DFT results

formula  space group  case  experiment  functional  volume per atom [Å³ per atom]
3R-AgGaO$_{2}$  -  uniaxial strain ∥ [1$\bar{1}$00]: +3%  unstrained AgGaO2 (Pna21): volume = 13.59 Å³/atom (293 K, diffraction)  BEEF-vdW  12.9
rhombohedral CaHfO$_{3}$  R3c  -  -  HSE06  13.0
tetragonal FePd$_{3}$  P4/mmm  -  -  r2SCAN  14.4
tetragonal GaAl$_{2}$As$_{3}$  I$\bar{4}$m2  at 3 gigapascals  -  PBEsol  22.1
monoclinic In$_{3}$GaP$_{3}$As  Pm  at 6 gigapascals  -  r2SCAN  23.2
MgY3N  Pm-3m  -  -  LDA  21.7
Cu2ZnSiS3Se  Cm  -  -  PBEsol  18.3
triclinic Hg$_{2}$MnZnS$_{2}$Se$_{2}$  P1  (001) in-plane biaxial strain of +1.5%  -  PBEsol  24.2
rhombohedral CdGa$_{4}$Bi$_{4}$S  R3m  -  -  HISS  30.1
tetragonal Zr$_{2}$Sb  P4/nmm  -  -  r2SCAN  22.6
ScNbO4  C2/m  +0.8% biaxial strain in the (001) plane  -  r2SCAN  13.9
tetragonal ordered Mg$_{0.75}$Cd$_{0.125}$Zn$_{0.125}$  I4/mmm  -  -  PET-OMat-S (machine-learned potential)  21.4
trigonal MgZn$_{2}$N$_{2}$  P$\bar{3}$m1  (0001) in-plane biaxial strain of +2%  -  r2SCAN  11.1
FrK3Cl4  Cmmm  -  -  HISS+SOC  35.0
MoTi3C2Si2  Pmm2  -  -  HSE06  13.3
orthorhombic TaNbCN  Pmma  -  -  r2SCAN  10.9
trigonal SnC  P3m1  (0001) in-plane biaxial strain of +0.8%  -  PBEsol  16.1
ilmenite-type CaPbO$_{3}$  -  -  -  PBEsol  14.4
tetragonal Sc$_{2}$ZnGeN$_{4}$  I$\bar{4}$  (110) in-plane biaxial strain of +1.6%  -  r2SCAN  13.1
TiRhNi2  P4/mmm  -  -  MACE-MPA-0 (machine-learned potential)  12.8
tetragonal BaPd$_{2}$As$_{2}$  P4/mmm  -  -  rSCAN  22.4
tetragonal NbAu$_{2}$  I4/mmm  -  NbAu2 (P6/mmm): volume = 16.69 Å³/atom (diffraction)  PBEsol  17.0
In3Ga2P3As2  Imm2  +2% biaxial strain in the (001) plane  -  HSE06  25.0
Ga4PAs2Sb  I-4  -  -  PET-OMAD-S (machine-learned potential)  23.3
CaCo3B2  P6/mmm  -  -  PBEsol  10.4
tetragonal SrPbN$_{2}$  I$\bar{4}$2d  -  -  mBEEF  18.8
tetragonal ordered Mg$_{0.25}$Cd$_{0.75}$Te  P$\bar{4}$m2  -  -  PBEsol+U  34.0
hexagonal In$_{2}$O$_{3}$  P6$_{3}$/mmc  at 4 gigapascals  In2O3 (R-3c) at ambient pressure: volume = 12.61 Å³/atom (diffraction)  LC-ωPBE+SOC  12.8
triclinic C$_{2}$FNO  P$\bar{1}$  -  -  r2SCAN+D3(BJ)-ATM  14.8
orthorhombic NbW  Cmmm  at 10 gigapascals  -  PBEsol  15.8
Hf2CN4  P-3m1  -  -  MACE-MPA-0 (machine-learned potential)  12.2
trigonal HfNb$_{2}$RuN$_{4}$  P3m1  -  -  PBEsol  10.8